{"formula": "NbCdI4", "sg": "C2/m", "xc": "rev-vdW-DF2", "density of states within about 0.2 eV of the Fermi level [states/eV per atom]": 0.711}
{"formula": "α-Li3N", "xc": "GGA-PBEsol", "remark": "without LO-TO splitting", "top optical phonon [cm⁻¹]": 687}
{"formula": "InAl5P2Sb4", "sg": "Cm, no. 8", "xc": "GGA-PBEsol", "mean electron mass [electron masses]": 0.12}
{"formula": "MgGaF5", "sg": "C2/c", "case": "-1.2% biaxial strain in the (100) plane", "xc": "HSE", "mean electron mass [electron masses]": 0.56}
{"formula": "La2Fe4AsPN2", "sg": "Amm2, no. 38", "case": "spins ferromagnetic", "xc": "HSE", "remark": "doubtful: it relaxed to a cell whose proportions differ from the given one's by over 8%", "density of states within about 0.4 eV of the Fermi level [states/eV per atom]": 0.177, "spin polarisation near the Fermi level [%]": -68.27, "largest spin moment on one atom [μB]": 3.251}
{"formula": "zinc blende BeTe", "case": "+2.4% uniaxial strain along [110], other dimensions held", "expt.": "unstrained BeTe (zincblende, F-43m): band gap = 2.7 eV", "xc": "HSE", "theoretical band gap [eV]": 2.6}
{"formula": "CdNiO2", "sg": "Pmmm, no. 47", "xc": "GGA-PBEsol", "largest spin moment on one atom [μB]": 1.397}
{"formula": "BaCr2O5", "sg": "Pmmn, no. 59", "xc": "GGA-PBEsol", "remark": "doubtful: the gap is so narrow that the bands may be inverted", "hole mass (harmonic mean over directions) [m_e]": 0.974}
{"formula": "fergusonite YNbO4", "case": "-2.25% biaxial strain in the (010) plane, other dimensions held", "xc": "HSE", "mean distance to the nearest neighbour [Å]": 1.928, "shortest distance from Nb to its first shell of neighbours [Å]": 1.835, "longest distance from Nb to its first shell of neighbours [Å]": 1.903}
{"formula": "Ag2CuSn2", "sg": "I4mm, no. 107", "xc": "HSE", "volume [Å³ per atom]": 20}
{"formula": "ScInS2", "sg": "P-3m1", "xc": "r²SCAN", "elastic constant C33 [GPa]": 109.8, "elastic constant C44 [GPa]": 12.31, "Poisson's ratio (Hill average)": 0.313, "longitudinal speed of sound in a polycrystal [km/s]": 4.504, "transverse speed of sound in a polycrystal [km/s]": 2.350, "elastic Debye temperature [K]": 274.9}
{"formula": "Cu7S5SeTe", "sg": "R3m", "case": "at 9 GPa", "xc": "GGA-PBEsol", "density of states within about 0.4 eV of the Fermi level [states/eV per atom]": 0.620}
{"formula": "TiIrGe", "sg": "P-6m2, no. 187", "xc": "TM", "energy of formation [eV per atom]": -0.8}
{"formula": "Na2MnSnSe4", "sg": "I-4, no. 82", "xc": "B1WC", "net moment [μB per atom]": 0.0}
{"formula": "PtZn2Ag2", "sg": "Cm, no. 8", "xc": "PET-OMAD-S (machine-learned potential)", "energy of formation [eV per atom]": -0.2}
{"formula": "C2H5N11O2", "sg": "P-1, no. 2", "case": "at 4.5 GPa", "xc": "r2SCAN+D3(BJ)-ATM", "theoretical smallest direct gap [eV]": 1.914}
{"formula": "TlCuTiSe3", "sg": "P21/m, no. 11", "xc": "PET-OMAD-S (machine-learned potential)", "lowest optical phonon at the zone centre (negative if imaginary) [cm⁻¹]": 29.61}
{"formula": "cubic RbCdCl3", "sg": "Pm-3m", "xc": "DSH", "theoretical band gap [eV]": 4.8}
{"formula": "Y3Ru2Al", "sg": "P4/mmm, no. 123", "case": "on the lattice of Y3Ru2In", "xc": "HSE12s+SOC", "theoretical band gap [eV]": 0.0}
{"formula": "Ba2VO3H", "sg": "Immm, no. 71", "xc": "r²SCAN", "lattice constant a [Å]": 3.882, "lattice constant b [Å]": 4.015, "lattice constant c [Å]": 13.40, "density [g/cm³]": 5.956, "mean distance to the nearest neighbour [Å]": 2.197}
{"formula": "C8H7IO2Ru", "sg": "P-1, no. 2", "expt.": "volume = 13.41 Å³/atom (298 K, diffraction)", "xc": "r2SCAN+rVV10", "volume [Å³ per atom]": 12}
{"formula": "SrZn2O3", "sg": "Immm, no. 71", "xc": "mBJ", "mean electron mass [electron masses]": 0.39}
{"formula": "TiNi4Zn2Ge", "sg": "P4/mmm, no. 123", "case": "P4/mmm order with 67% unlike pairs", "xc": "r2SCAN+rVV10", "volume [Å³ per atom]": 12}
{"formula": "PbSn4Te5", "sg": "R-3m, no. 166", "xc": "GGA-PBEsol", "energy of formation [eV per atom]": -0.3}
{"formula": "Cu3InO6", "sg": "Cmmm", "xc": "r²SCAN", "theoretical band gap [eV]": 0.0}
{"formula": "PdTaF6", "sg": "Fm-3m, no. 225", "case": "at 2 GPa", "xc": "SOGGA", "remark": "doubtful: the average over energy may be far from the value at the Fermi level itself, and can even change the other way", "density of states within about 0.2 eV of the Fermi level [states/eV per atom]": 0.937}
{"formula": "Pb2GeBr6", "sg": "R-3m", "xc": "rev-vdW-DF2", "volume [Å³ per atom]": 34}
{"formula": "Ti3MoRu2", "sg": "P4/mmm, no. 123", "xc": "GAM", "bulk modulus [GPa]": 188}
{"formula": "InYGa", "sg": "P-62m, no. 189", "xc": "PET-MAD-S 1.6 (machine-learned potential)", "energy of formation [eV per atom]": -0.6}
{"formula": "RuPd2Pt6", "sg": "Immm, no. 71", "xc": "GGA-PBEsol", "remark": "doubtful", "net moment [μB per atom]": 0.2}
{"formula": "C14H12Cl6Si2", "sg": "P-1, no. 2", "case": "at 0.5 GPa", "xc": "rVV10", "mean electron mass [electron masses]": 2.15}
{"formula": "W2MoSe6", "sg": "P-6m2, no. 187", "case": "at 2 GPa", "xc": "PBEsol+DMFT", "largest lasting moment of a d shell in the paramagnet [μB]": 0.000, "largest instantaneous moment of a d shell [μB]": 1.752}